Simulation summary

Q: What does DFT-r2SCAN give for rhombohedral ordered Mg₀.₂Zn₀.₈S in R3m (remark: doubtful: it includes the strain energy of another functional's geometry)?
A: The formation energy is -1.10 eV/atom.

Q: What does MACE-MPA-0+D3(BJ) (machine-learned potential) give for zircon-type LaPO₄?
A: The formation energy is -3.27 eV/atom.
As measured, LaPO4 (P21/c) has a formation enthalpy of -1994 kJ/mol, or -3.445 eV/atom (powder, 298 K, oxide melt solution calorimetry).

Task: estimate the DFT (LDA) result for trigonal ordered Si₀.₃₁₂₅Ge₀.₆₈₇₅ in P3m1.
Answer: formation energy 0.03 eV/atom

Q: What does DFT (LDA) give for Ca5As3H in P63/mcm (remark: doubtful: it includes the strain energy of another functional's geometry)?
A: The formation energy is -1.29 eV/atom.

Q: What does optB86b-vdW give for Mo2S3Se in P-3m1 (remark: doubtful: it includes the strain energy of another functional's geometry)?
A: The formation energy is -0.96 eV/atom.

Q: What does MACE-MPA-0 (machine-learned potential) give for Fe3Cu5 in Pmm2?
A: The formation energy is 0.13 eV/atom.

Q: What does DFT-PBEsol give for cubic FeCo₂S₄ in Fd3̄m?
A: The formation energy is -0.54 eV/atom.

Task: estimate the SevenNet-l3i5 (machine-learned potential) result for Pb2ZrTiO6 in P4/mmm.
Answer: formation energy -2.32 eV/atom

Task: estimate the DFT-PBEsol result for monoclinic KVSe₂ in C2/c.
Answer: formation energy -0.87 eV/atom

Q: What does DFT-PBE give for trigonal WZrS₄ in P3̄m1 (remark: doubtful: it includes the strain energy of another functional's geometry)?
A: The formation energy is -1.04 eV/atom.

Q: What does DFT-PBEsol give for monoclinic CoPd₃Si₄ in Pm?
A: The formation energy is -0.63 eV/atom.

Q: What does RPBE give for tetragonal HfMoN₂ in P4/mmm (remark: doubtful: it includes the strain energy of another functional's geometry)?
A: The formation energy is -0.90 eV/atom.

Q: What does DFT-PBEsol give for rhombohedral Hf₂ZrCr₂N₅ in R3m?
A: The formation energy is -1.36 eV/atom.

Q: What does DFT-PBEsol give for cubic PbTiO₃ in Pm3̄m?
A: The formation energy is -2.39 eV/atom.
Measurements on PbTiO3 (macedonite, P4mm) find a formation enthalpy of -1198.7 kJ/mol (298.15 K).

Q: What does DFT-PBE give for tetragonal Hf₄NiP in P4/mcc?
A: The formation energy is -0.65 eV/atom.

Q: What does DFT-r2SCAN give for tetragonal Rb₃NbO₈ in I4̄2m?
A: The formation energy is -1.57 eV/atom.

Task: estimate the PBE+D3(BJ) result for hexagonal VWS₂Se₂ in P6̄m2.
Answer: formation energy -0.77 eV/atom

Q: What does DFT-PBE give for HfWTi2O8 in Pm (remark: doubtful: it includes the strain energy of another functional's geometry)?
A: The formation energy is -2.78 eV/atom.

Task: estimate the PW91 result for hexagonal HfN in P6₃/mmc (remark: doubtful: it includes the strain energy of another functional's geometry).
Answer: formation energy -1.69 eV/atom
In experiments on HfN (B1, Fm-3m), the formation enthalpy is -88.2 kcal/mol, or -1.91 eV/atom (298 K).

Task: estimate the rSCAN result for SnGe2 in P-6m2 (remark: doubtful: it includes the strain energy of another functional's geometry).
Answer: formation energy 0.07 eV/atom

Task: estimate the rev-vdW-DF2 result for trigonal Ge₂SbAlTe₅ in P3m1.
Answer: formation energy -0.18 eV/atom

Task: estimate the PET-OMat-S+D3(BJ) (machine-learned potential) result for rhombohedral InSbSeTe₂ in R3m.
Answer: formation energy -0.26 eV/atom

Q: What does DFT (LDA) give for Nb2AsP in P1 (remark: doubtful: it includes the strain energy of another functional's geometry)?
A: The formation energy is -0.93 eV/atom.

Task: estimate the DFT-r2SCAN result for orthorhombic Nb₂TaVO₈ in Cmm2 (remark: not the ground state; doubtful).
Answer: formation energy -2.85 eV/atom

Task: estimate the MACE-MPA-0 (machine-learned potential) result for orthorhombic CdZnSnO₄ in Imma.
Answer: formation energy -1.52 eV/atom

Q: What does MACE-MPA-0+D3(BJ) (machine-learned potential) give for hexagonal ordered W₀.₅Mo₀.₅Se₂ in P6̄m2?
A: The formation energy is -0.65 eV/atom.

Task: estimate the MACE-MPA-0 (machine-learned potential) result for HfGe2SiO8 in Pmm2 (remark: doubtful: it includes the strain energy of another functional's geometry).
Answer: formation energy -2.24 eV/atom

Task: estimate the revPBE result for trigonal MgHgZnO₃ in P3m1.
Answer: formation energy -1.49 eV/atom

Q: What does DFT-PBE give for Pr2Ni12P7 in P-6?
A: The formation energy is -0.74 eV/atom.

Task: estimate the SevenNet-0 (machine-learned potential) result for orthorhombic CaSbBr in Fmmm.
Answer: formation energy -1.19 eV/atom

Q: What does revPBE give for TiMoCr2 in Fm-3m?
A: The formation energy is 0.00 eV/atom.

Task: estimate the DFT-PBEsol result for tetragonal BaPbTi₂O₆ in P4/mmm (remark: doubtful: it includes the strain energy of another functional's geometry).
Answer: formation energy -2.76 eV/atom